Compound	Space group	Case	expt.	Method	Remark	Result
PtCoO2	R-3m	+1.12% shear strain between [1-100] and [0001]	-	MACE-MPA-0 (machine-learned potential)	-	energy relative to the unstrained cell 0.221 meV/atom; shear stress 0.575 GPa
Na2CsAs	R3m, No. 160	-	-	vdW-DF3-opt1	-	density of states within about 0.2 eV of the Fermi level 0.304 states/eV per atom; mean Fermi velocity 1.252 10⁵ m/s
Ti2Sr2As2OF2	I4/mmm, No. 139	-	-	GGA-PBEsol	-	density of states within about 0.2 eV of the Fermi level 0.405 states/eV per atom
TaSrH7	P2_1/m, No. 11	at 12 GPa	-	LMBJ	-	calculated band gap 2.46 eV
C6H8As2	P2_1/c, No. 14	-	-	r2SCAN+D3(BJ)	-	hole mass (harmonic mean over directions) 0.425 m_e
GaRh2Mn	Fm-3m, No. 225	-	-	OFR2	-	volume 13.4 Å³/atom
AlCu3Ir4	I4/mmm, No. 139	-	-	r2SCAN meta-GGA	-	formation energy -0.07 eV/atom
InNi2Co2U	Pm, No. 6	-	-	SevenNet-0 (machine-learned potential)	-	transverse speed of sound in a polycrystal 1.508 km/s; elastic Debye temperature 210.9 K
BiGaS2	R-3m, No. 166	-	-	DFT-LDA	-	formation energy -0.48 eV/atom
SnHgCu2Te4	I-42m, No. 121	-	-	SOGGA	-	formation energy -0.09 eV/atom
CdTlSbS	R3m	-	-	BEEF-vdW	-	volume 33.6 Å³/atom
TlNa2SbO4	I-42m, No. 121	-	-	PBEsol+D3(BJ)	-	hole mass (harmonic mean over directions) 1.470 m_e
MgHgZn3Te5	Imm2	-	-	WC	-	formation energy -0.35 eV/atom
AlSc3N4	P2_1/m, No. 11	-	-	DFT-LDA	doubtful: it includes the strain energy of another functional's geometry	energy relative to the P2/m order -22.12 meV/atom
PtCo3Si8	Cmmm	-	-	GGA-PBEsol	-	density of states within about 0.4 eV of the Fermi level 0.287 states/eV per atom
Magnéli phase V9O17	-	-0.75% (001) biaxial strain	unstrained V9O17 (P-1): volume 9.96 Å³/atom (diffraction)	GGA-PBEsol	-	volume 9.6 Å³/atom
Bi2Ba4S	I4/mmm, No. 139	at 1.5 GPa	-	HSE06 hybrid DFT	-	change in volume -4.614 %
ZnScMg	P4/nmm, No. 129	-	-	DFT-LDA	doubtful: it includes the strain energy of another functional's geometry	formation energy -0.16 eV/atom
PbAgLu	P6_3mc, No. 186	-	-	r2SCAN meta-GGA	-	density 11.32 g/cm³; mean distance to the nearest neighbour 2.901 Å; lattice constant a 4.733 Å; lattice constant c 7.413 Å; mean distance from the Ag site to its 7 nearest neighbours 2.933 Å
ScInO3	R-3	-	-	GGA-PBEsol	-	electron effective mass 0.44 m_e
strontium dioxide (SrO2)	I4/mmm, No. 139	-	a = 3.54, c = 6.55 Å (C11, CaC2 type), density 4.78 g/cm³	HSE06 hybrid DFT	-	lattice constant a 3.547 Å; lattice constant c 6.706 Å; density 4.709 g/cm³; mean distance to the nearest neighbour 1.855 Å; shortest distance from O to its first shell of neighbours 1.476 Å; longest distance from O to its first shell of neighbours 1.476 Å
Zn4SSeTe2	I-42m	-	-	GGA-PBEsol	-	formation energy -0.54 eV/atom
CuPdCo4	P-6, No. 174	under uniaxial strain of +1.6% in the [11-20] direction, other dimensions fixed	-	TM	-	calculated band gap 0.00 eV
InAg4La	Cmmm, No. 65	-	-	GGA-PBEsol	-	reflectance at 589 nm 61.78 %; refractive index at 589 nm 1.654; extinction coefficient at 589 nm 3.204; refractive index at 193 nm 0.942; extinction coefficient at 193 nm 1.725